{"formula": "triclinic Mg2AsP7", "sg": "P1, triclinic", "xc": "PET-MAD-S 1.6+D3(BJ) (machine-learned potential)", "polycrystalline transverse sound velocity [km s⁻¹]": 3.629, "ΘD (elastic) [K]": 443.9}
{"formula": "tetragonal CuInSb", "sg": "P4/nmm, tetragonal", "xc": "MACE-MPA-0 (machine-learned potential)", "remark": "without LO-TO splitting", "ω_max(Γ) [cm⁻¹]": 111}
{"formula": "RhCu3", "sg": "Cmmm", "xc": "HSE06", "computed bandgap [eV]": 0.0}
{"formula": "Ta5Mo", "sg": "P-3m1", "xc": "HSE06", "bulk modulus K [GPa]": 213}
{"formula": "triclinic BaCu2GeS3Se", "sg": "P1, triclinic", "xc": "PBEsol", "bulk modulus K [GPa]": 47}
{"formula": "Pd5Ag", "sg": "P4/mmm", "xc": "RPA@r2SCAN", "E_form [eV/atom]": 0.0}
{"formula": "monoclinic NiAu2Ag", "sg": "Cm, monoclinic", "xc": "r2SCAN", "remark": "doubtful", "ΔH_mix relative to Au3Ag (Pmm2) and Ni3Ag (Pmm2) [meV atom⁻¹]": 64.60}
{"formula": "Ti2PdNi3Al2", "sg": "P-4m2", "xc": "r2SCAN-L", "E_form [eV/atom]": -0.6}
{"formula": "tetragonal Mn2FeGa", "sg": "P4/mmm, tetragonal", "xc": "MACE-MPA-0 (machine-learned potential)", "elastic tensor component C44 [GPa]": 117.3, "Poisson's ratio (Voigt–Reuss–Hill average)": 0.317, "longitudinal wave speed cL in a polycrystal [km s⁻¹]": 5.197, "polycrystalline transverse sound velocity [km s⁻¹]": 2.689, "ΘD (elastic) [K]": 383.5}
{"formula": "tetragonal LiO", "sg": "P42/mnm, tetragonal", "case": "+0.8% [100] uniaxial strain", "xc": "HSE06", "computed bandgap [eV]": 5.5, "experimental value": "unstrained LiO (P63/mmc): optical gap 3.0 eV (powder, 295 K, UV/Vis diffuse reflectance)"}
{"formula": "tetragonal BaCaW2O8", "sg": "I-4, tetragonal", "xc": "HSE06", "remark": "doubtful: it includes the strain energy of another functional's geometry", "ΔH_mix relative to CaWO4 (I41/a) and BaWO4 (I41/a) [meV atom⁻¹]": 34.16}
{"formula": "tetragonal KAgCl2", "sg": "P-4m2, tetragonal", "xc": "M05-2X", "computed bandgap [eV]": 4.3}